A neutral H interstitial in Hf2ZrPd9 (space group P4/mmm) (24-atom cell, from the pure elements) was studied in DFT-r2SCAN, where its formation energy E_f equals 0.69 eV.

Within HSE12s, Pb substituting for Cu in CaCu2O3 (space group Pmmn, no. 59) (substituted fraction x = 1/16) is found to have a density of electronic states g(E) within roughly 0.4 eV on either side of the Fermi level of 0.189 states/eV per atom.

Within DFT-PBEsol, a (0 1 0)-oriented surface of BaSi2 (space group C2/m, no. 12) (slab thickness = 6.3 Å) is found to have a workfunction of 2.69 eV.

Cd2SiF8 (space group C2/m, no. 12) was studied in DFT-r2SCAN, where its mass per unit volume equals 4.879 g/cm^3, its avg. NN distance r_NN equals 1.897 angstrom, its a-axis length equals 9.116 angstrom, its unit-cell parameter b equals 6.893 angstrom, its lattice parameter c equals 4.428 angstrom and its cell angle beta (conventional cell) equals 97.89 degrees.

Zn2SiGeP4 (space group I-4, no. 82) was studied in DFT-r2SCAN, where its bulk modulus B equals 89 GPa.

Within mBEEF, a neutral In vacancy (site 3 of 3) in Pd4AuIn3 (space group P4/mmm, no. 123) (32-atom cell, chemical potentials of the pure elements) (remark: doubtful: it includes the strain energy of another functional's geometry) is found to have a formation energy E_f of 1.23 eV.

Si substituting for As in LiSeAsS (space group Cm, no. 8) (substituted fraction x = 1/8) was studied in DFT-PBEsol (remark: doubtful: the cell's symmetry or starting geometry may have kept it from a lower structure), where its mean separation between the doped site and its nearest neighbour (NN) equals 2.109 angstrom.

Within DFT-r2SCAN, a (11-20)-oriented surface of Zr3NbGa2C2 (space group P3m1, no. 156) (slab thickness = 4.9 Å) is found to have a density of electronic states g(E) within roughly 0.2 eV on either side of the Fermi level of 0.628 states/eV per atom.

A (0 0 1)-oriented surface of TiTa2W2Mo4 (space group C2/m, no. 12) (slab thickness = 13.4 Å) was studied in DFT-HSE06, where its theoretical electronic band gap equals 0.00 eV.

PtPdV6SiGe3 (space group Pm, no. 6) was studied in DFT-r2SCAN, where its mass per unit volume equals 8.502 g/cm^3, its avg. NN distance r_NN equals 2.497 angstrom, its a-axis length equals 5.294 angstrom, its unit-cell parameter b equals 4.101 angstrom, its lattice parameter c equals 7.693 angstrom and its cell angle beta (conventional cell) equals 94.02 degrees.

Within DFT-r2SCAN, a neutral Ni vacancy (6-fold site) in LaNi3Cu (space group Imma, no. 74) (30-atom cell, chemical potentials of the pure elements) is found to have a formation energy E_f of 0.96 eV.

A neutral S vacancy (site 2 of 4) in a sheet of Hf3Ti2S4Se6 (30-site supercell) was studied in TASK, where its workfunction equals 4.74 eV.

Ba3MnSb2O6 (space group P-3m1, no. 164) was studied in CHGNet 0.3.0 (machine-learned potential), where its lowest ω_opt(Γ) (< 0 if imaginary) equals 36.56 cm^-1.

Nb8Mn (space group I4/mmm, no. 139) was studied in PET-OMat-S (machine-learned potential), where its stiffness matrix element C44 equals 8.57 GPa, its isotropic Poisson ratio (VRH) equals 0.442, its aggregate compressional wave velocity V_P equals 4.949 km/s, its aggregate shear-wave velocity V_S equals 1.598 km/s and its Debye temperature from elastic wave velocities equals 208.7 K.

Within HSE06+D3(BJ), a 2D slab of Nb3S4 (space group P-3m1, no. 164) (layer count 1) is found to have a workfunction of 5.81 eV.

In substituting for Sn in Zr3Nb2Sn3 (space group P63/mcm, no. 193) (substituted fraction x = 1/12) was studied in r2SCAN+SOC, where its density of electronic states g(E) within roughly 0.4 eV on either side of the Fermi level equals 0.625 states/eV per atom.

Within DFT (LDA), Pt substituting for In in 3R-AgInO2 (substituted fraction x = 1/7) (remark: doubtful: it includes the strain energy of another functional's geometry) is found to have a substitution energy of 3.10 eV.

Within DFT-HSE06, Nb substituting for Sc in CaScSn6 (space group P4/mmm, no. 123) (substituted fraction x = 1/4) is found to have a density of electronic states g(E) within roughly 0.4 eV on either side of the Fermi level of 0.425 states/eV per atom.

Cu substituting for Li (site 2 of 2) in hexagonal LiO (space group P63/mmc) (6.25% Cu) was studied in r2SCAN+rVV10, where its theoretical max. energy gap near E_F equals 1.493 eV and its theoretical E_LUMO − E_HOMO equals 0.000 eV. In the lab, undoped LiO (P63/mmc) shows an optical gap of 3.0 eV (powder, 295 K, UV/Vis diffuse reflectance).

Ag2GaAlO4 (space group I-4) was studied in DD-RSH-CAM, where its theoretical max. energy gap near E_F equals 3.450 eV and its theoretical E_LUMO − E_HOMO equals 3.450 eV.

Hf3Cu4Ge2 (space group P-62m, no. 189) was studied in DFT (LDA), where its density of electronic states g(E) within roughly 0.4 eV on either side of the Fermi level equals 0.339 states/eV per atom.

Within DFT-r2SCAN, VCr2Fe6 (space group Immm, no. 71) (remark: doubtful) is found to have an E_form of 0.07 eV/atom.

Cr3Sn (space group Pm-3n) was studied in DFT-r2SCAN, where its density of electronic states g(E) within roughly 0.4 eV on either side of the Fermi level equals 0.898 states/eV per atom.

Within MACE-MPA-0+D3(BJ) (machine-learned potential), Pb substituting for Al (site 1 of 2) in Ga3Al2BAs6 (space group P1, no. 1) (substituted fraction x = 1/4) is found to have a substitution energy of 1.57 eV.